DFT results

- BaZr27Bi18N18 (P3m1): DFT-r2SCAN volume per atom 21.4 Å³ per atom
- Rh2O3 (R-3c): r²SCAN+rVV10 volume per atom 10.5 Å³ per atom
- BeCr2O4 (Pnma): r²SCAN+U shear modulus 127 GPa, modulus of elasticity 321 GPa
- Pd5Tl3 (C2/c): DFT-r2SCAN net spin moment 0.00 μ_B/atom
- Ba4Fe6O12Te (I-43m): r²SCAN+U+rVV10 max. atomic moment 3.66 Bohr magnetons, saturation magnetization 0.00 T, E(lowest non-FM order) − E(FM) -346 meV per magnetic atom
- t-lithium iron(III) oxide (Pna21): r²SCAN+U volumetric mass density 3.57 g cm⁻³, energy above the lowest-energy combination of other phases 12 meV/atom [observed: LiFeO2 (cubic, Fm-3m): density = 4.368 g/cm³ (single crystal)]
- Lu2Bi2In2S9 (P21/m): DFT-HSE06 calculated E_g^dir 2.68 eV, calculated E_g^SOC 2.11 eV
- LiZn6Mo16TcO56 (P1): DFT-r2SCAN volumetric mass density 3.49 g cm⁻³, energy above the lowest-energy combination of other phases 67 meV/atom, cohesive energy 5.29 eV per atom
- SrLa3Cr2Ru2O12 (P1): DFT-r2SCAN shear modulus 77 GPa, modulus of elasticity 203 GPa
- CuGeSiO5 (P21/c): r²SCAN+U+rVV10 shear modulus 44 GPa, modulus of elasticity 113 GPa
- germanium diiodide (P63/m): DFT-HSE06 calculated band gap E_g 1.20 eV [observed: GeI2 (P-3m1): band gap = 2.59 eV (optical measurement)]
- Ca3V17O20 (C2/m), (001) surface, on: cation: r²SCAN+U adsorption energy of atomic oxygen on a metal or metalloid cation -1.19 eV
- lanthanum diarsenide (P21/c), elements: metals: DFT-PBEsol lowest antisite pair formation energy 2.62 eV
- Co3Ni2Ga (C2/m): DFT-r2SCAN volume per atom 11.1 Å³ per atom
- BaLaSiO3N(011) surface (P212121): DFT-r2SCAN ionisation energy 3.76 eV
- Cs8PdI6(110) surface (I4/mmm): r²SCAN+rVV10 surface energy σ 0.31 J m-2
- Sr2YS3 (C2/m): r²SCAN+rVV10 ΔH_f -2.39 eV per atom
- orthorhombic zinc germanium nitride: DFT-r2SCAN volumetric mass density 6.07 g cm⁻³, energy above the lowest-energy combination of other phases -229 meV/atom, cohesive energy 4.07 eV per atom
- Cd2TaF6 (P-1): r²SCAN+rVV10 shear modulus 8 GPa, modulus of elasticity 22 GPa
- magnesium acetylide (P42/mnm): an optimally tuned hybrid (PBE-based) calculated E_g,dir − E_g,fund (OT hybrid functional) 0.17 eV, short-range HFX fraction α_SR (tuned) 35.3 %, spread of the Wannier function used for tuning 1.76 Å²
- (C3AsN3F8)3(C3AsN3IF7) (P1): HSE06+D3 calculated band gap E_g 4.22 eV
- Y2FeSbO7 (Imma): r²SCAN+U ΔH_f -2.80 eV per atom
- Nd2Ir2O7 (Fd-3m): DFT-r2SCAN ΔH_f -2.19 eV per atom
- cesium zirconate (Cmcm): r²SCAN+rVV10 volume per atom 25.3 Å³ per atom
- Sr2Hf3N5 (R-3m): DFT-r2SCAN volume per atom 13.7 Å³ per atom
- Ba7Sr6Hg(O2)14 (P-1): DFT-r2SCAN electronic dielectric permittivity ε_el (r2SCAN meta-GGA) 3.42
- β-HfB2O5: DFT-r2SCAN volume per atom 8.5 Å³ per atom
- Zr3Fe4Al12 (P63/mmc): DFT-r2SCAN volumetric mass density 4.78 g cm⁻³, energy above the lowest-energy combination of other phases 29 meV/atom, cohesive energy 4.57 eV per atom, density of states at the Fermi energy 0.42 per eV per atom
- Mg3CdIn5Ga3S16 (P1): DFT-r2SCAN net spin moment 0.00 μ_B/atom
- ZnGaBr3 (P21/c): DFT-r2SCAN calculated band gap E_g 3.59 eV
- Bi6MoO9Cl6 (C2/m): DFT-HSE06 calculated band gap E_g 3.18 eV
- GaRe3N6 (P6322), elements: metals: DFT-r2SCAN lowest antisite pair formation energy 4.32 eV